Simulation summary

compound; space group; system; functional; remark; maximum zone-center phonon frequency (no LO-TO splitting) [1/cm]; lab value
Zn₂Co₃Hf; P4/mmm, No. 123; lattice fixed to that of VCo₃Zn₂; PET-OMat-S (machine-learned potential); without LO-TO splitting; 279; -
Zr₂S; P6₃/mmc, No. 194; ε_[0001] = -1.5%, uniaxial; HSE06; without LO-TO splitting; 339; -
Sn₂Rh₃Ba; P6/mmm, No. 191; -; PBEsol; without LO-TO splitting; 244; -
PtFeF₆; R3̄, No. 148; lattice fixed to that of CuPtF₆; PBEsol; without LO-TO splitting; 532; -
CuNiCo; P4mm, No. 99; -; SevenNet-0 (machine-learned potential); without LO-TO splitting; 258; -
stannic sulfide; R3̄m, No. 166; -1.6% (0001) biaxial strain; PET-MAD-S 1.6+D3(BJ) (machine-learned potential); without LO-TO splitting; 381; unstrained SnS2 (P-3m1): highest zone-centre phonon 339 cm⁻¹ (single crystal, room-temperature far-infrared reflectivity)
CN; Pnnm; -; r²SCAN+D3(BJ); without LO-TO splitting; 1358; CN (Pbca): highest zone-centre phonon 2340 cm⁻¹ (20 K, Raman spectroscopy)
fluorite-type barium difluoride; -; +0.8% (110) biaxial strain; r2SCAN; without LO-TO splitting; 243; unstrained BaF2 (fluorite, Fm-3m): highest zone-centre phonon 240.9 cm⁻¹ (single crystal, 300 K, Raman spectroscopy)
AgZrNb; I4mm, No. 107; -; PET-OMat-S (machine-learned potential); without LO-TO splitting; 189; -
Si₃Sb₄; P6₃/m, No. 176; -; LDA; without LO-TO splitting; 344; -
Pb₃CdSe₃Te; R3m, No. 160; -; HISS; without LO-TO splitting; 178; -
ordered In₀.₅Al₀.₅Sb; P4̄m2, No. 115; +0.8% (001) biaxial strain; HSE06; without LO-TO splitting; 322; -
gamma titanium monoaluminide; -; ε_[001] = -2%, uniaxial; optB88-vdW; without LO-TO splitting; 304; -
AgLuFr₂Br₆; Fm3̄m, No. 225; under uniaxial strain of +1.5% in the [110] direction, other dimensions fixed; r2SCAN; without LO-TO splitting; 179; -
HfTaNbC2; Imm2; +2% biaxial strain in the (001) plane; MACE-MPA-0 (machine-learned potential); without LO-TO splitting; 627; -
C3Si7; I-4m2; -; PBEsol; without LO-TO splitting; 800; -
Ag₃ScCa₂; P4/mmm, No. 123; -; PET-OMat-S (machine-learned potential); without LO-TO splitting; 176; -
CuSnBi; F-43m; at 3 GPa; PBEsol; without LO-TO splitting; 125; -
YLaK₂O₄; P2/m, No. 10; -; SevenNet-0 (machine-learned potential); without LO-TO splitting; 465; -
TiSn2O6; P-31m; -; SevenNet-l3i5 (machine-learned potential); without LO-TO splitting; 664; -
NbTaCs₂O₆; Amm2, No. 38; -; MACE-MPA-0+D3(BJ) (machine-learned potential); without LO-TO splitting; 804; -
TiSn; P63/mmc; on the lattice of TiGe; HISS; without LO-TO splitting; 380; -
Pt4GeSi; P4/mmm; -; PBEsol; without LO-TO splitting; 392; -
ordered Pt₃Si₀.₅Ge₁.₅; C2/m, No. 12; ε_[100] = +0.8%, uniaxial; r2SCAN; without LO-TO splitting; 274; -
strontium molybdate(VI); C2/c, No. 15; lattice fixed to that of HgMoO₄; r2SCAN; without LO-TO splitting; 893; unstrained SrMoO4 (I41/a): highest zone-centre phonon 886 cm⁻¹ (powder, FT-Raman)
Cu₃SrO₄; Cmmm, No. 65; ε_[010] = -1.5%, uniaxial; MACE-MPA-0 (machine-learned potential); without LO-TO splitting; 522; -
VKI₃; P6₃/mmc, No. 194; -; r2SCAN; "not the ground state; without LO-TO splitting"; 230; -
cobalt mononitride; F4̄3m, No. 216; -; LDA; without LO-TO splitting; 667; -
Al₂GaInSb₄; P4̄2m, No. 111; -; PET-OMat-S+D3(BJ) (machine-learned potential); without LO-TO splitting; 316; -
Nb₅TiN₆; P6̄2m, No. 189; -; PET-OMat-S (machine-learned potential); without LO-TO splitting; 654; -
ordered Ge₀.₇₅Si₀.₂₅O₂; P2/m, No. 10; -; PBEsol; without LO-TO splitting; 862; -
Al₂In₂PSb₃; P4̄m2, No. 115; -; r2SCAN; without LO-TO splitting; 337; -